Formula; Symmetry; System; Method; Remark; Isotropic aggregate VP [km s⁻¹]; Transverse sound velocity vt of the polycrystalline aggregate [km s⁻¹]; Debye temperature (elastic) [K]; experiment
hafnium mononitride; Fm-3m; lattice fixed to that of TiN; CHGNet 0.3.0 (machine-learned potential); -; 7.170; 2.704; 430.0; unstrained HfN (NaCl type, Fm-3m): Debye temperature 291 K (298 K, diffraction, X-ray Debye-Waller factors)
spinel copper aluminate; -; lattice fixed to that of CuGa2O4; MACE-MPA-0 (machine-learned potential); -; 6.837; 3.880; 582.5; -
Ca3Cd8; Im-3m; -; MACE-MPA-0 (machine-learned potential); -; 3.172; 1.639; 183.7; -
rock-salt PbSe; Fm-3m; -; PET-OMat-S (machine-learned potential); -; 3.027; 1.686; 179.8; longitudinal speed of sound 3200 m/s (300 K, ultrasonic pulse-echo), transverse speed of sound 1750 m/s (300 K, ultrasonic pulse-echo), Debye temperature 138 K (cubic, single crystal)
beta-mercuric sulfide; -; -; DFT (PBEsol); -; 3.273; 1.438; 164.2; "HgS (cinnabar, P3121): longitudinal speed of sound 2.4 km/s, transverse speed of sound 1.27 km/s; HgS (phase not stated): Debye temperature 152 K (calorimetric, extrapolated to 0 K)"
L12 YPd3; Pm-3m; -; PET-OMat-S (machine-learned potential); -; 4.369; 2.230; 286.2; Debye temperature 312 K (polycrystal, calorimetric, low-temperature specific heat)
gallium bismuthide; F-43m; lattice fixed to that of GaSb; DFT-LDA; -; 3.514; 1.668; 184.4; -
ScF3; Pm-3m; -; PET-OMAD-S (machine-learned potential); -; 7.572; 4.018; 527.5; -
cubic Laves phase NaPt2; -; -; PET-OMat-S (machine-learned potential); -; 3.923; 2.101; 265.8; -
CrTaC2; P4/mmm; -; DFT (PBEsol); -; 7.100; 4.225; 646.6; -
KBiSn2O6; Fm-3m; -; MACE-MPA-0 (machine-learned potential); -; 6.169; 3.394; 473.2; -
STO; R3m; -; rigid-ion Morse (force field); doubtful; 7.675; 4.367; 630.0; "SrTiO3 (Pm-3m): Debye temperature 433 K (oxygen-deficient, n-type); SrTiO3 (perovskite, Pm-3m): longitudinal speed of sound 8.03 km/s (isotropic aggregate); SrTiO3 (perovskite, cubic, Pm-3m): transverse speed of sound 4.778 km/s (298 K, Hill average of single-crystal constants, ultrasonic pulse)"
rock-salt LiCl; Fm-3m; -; MACE-MPA-0 (machine-learned potential); -; 5.841; 3.281; 419.4; longitudinal speed of sound 5.17 km/s (rock salt, 300 K, Hill average of single-crystal constants, ultrasonic pulse), transverse speed of sound 3.058 km/s (298 K), Debye temperature 422 K (calorimetric, low-temperature limit)
CoCu; P4/nmm; -; DFT (PBE); -; 5.352; 2.793; 412.5; -
cubic perovskite magnesium metatitanate; -; -; SevenNet-l3i5 (machine-learned potential); -; 9.156; 4.853; 718.7; "MgTiO3 (R-3): Debye temperature 687 K (from elastic constants, from the density and sound velocities measured by Liebermann); MgTiO3 (ilmenite structure, R-3): longitudinal speed of sound 8.38 km/s (polycrystal), transverse speed of sound 4.49 km/s (polycrystal)"
RuCoAl2; Fm-3m; -; MACE-MPA-0 (machine-learned potential); -; 7.231; 4.201; 596.2; -
Al3InSb2As2; Pmm2; -; DFT (PBEsol); -; 4.683; 2.591; 285.7; -
rock-salt lead(II) telluride; -; -; GFN1-xTB (tight binding); -; 4.198; 2.321; 247.3; longitudinal speed of sound 2910 m/s (300 K, ultrasonic pulse-echo), transverse speed of sound 1559 m/s, or 1.559 km/s, Debye temperature 135.2 K (rocksalt, powder X-ray diffraction)
L12 Fe3Ni; Pm-3m; -; SevenNet-0 (machine-learned potential); -; 5.176; 2.062; 307.3; -
B2 AlRu; Pm-3m; -; PET-OMat-S (machine-learned potential); -; 6.419; 3.499; 487.1; -
ordered Si0.5Ge0.5; P63/mmc; -; DFT-LDA; -; 5.133; 2.586; 334.2; -
ordered AlSb0.25As0.75; P-43m; lattice fixed to that of Ga4SbAs3; GFN1-xTB (tight binding); -; 4.199; 2.426; 273.0; -
ordered Sn0.125Si0.875C; Pm; -; GFN1-xTB (tight binding); -; 9.915; 5.806; 849.1; -
Fe; Fm-3m; -; SevenNet-l3i5 (machine-learned potential); -; 4.972; 2.814; 423.3; "Fe (Im-3m): longitudinal speed of sound 5.96 km/s (bulk (plate) velocity), transverse speed of sound 3.178 km/s (298 K, quasi-isotropic); Fe (phase not stated): Debye temperature 453 K (32 to 95 K, calorimetric, fit over the temperature range)"
Rb2WCl6; Fm-3m; lattice fixed to that of Cs2WCl6; SevenNet-l3i5 (machine-learned potential); -; 1.724; 0.881; 91.72; -
FeCo; Pm-3m; lattice fixed to that of BeCo; DFT (PBE); -; 8.187; 3.777; 616.0; -
L10 NiFe; -; -; DFT (PBEsol); -; 6.200; 3.384; 509.1; NiFe (alloy, Fm-3m): Debye temperature 419 K (from elastic constants, from low-temperature single-crystal elastic constants)
Li2InHg; Fm-3m; at 2 GPa; PET-OMat-S (machine-learned potential); -; 3.098; 1.745; 221.6; -
ruthenium monosilicide; P213; lattice fixed to that of CoSi; PET-OMAD-S (machine-learned potential); -; 8.936; 4.377; 667.6; -
rock-salt indium(III) nitride; Fm-3m; -; GFN1-xTB (tight binding); -; 5.428; 3.106; 422.8; InN (wurtzite, P63mc): Debye temperature 660 K (calorimetric, calorimetry)
BaLaTi2O6; Fm-3m; -; SevenNet-0 (machine-learned potential); -; 6.503; 3.489; 496.7; -
NbWCo4; F-43m; -; PET-OMat-S (machine-learned potential); -; 5.764; 3.183; 457.0; -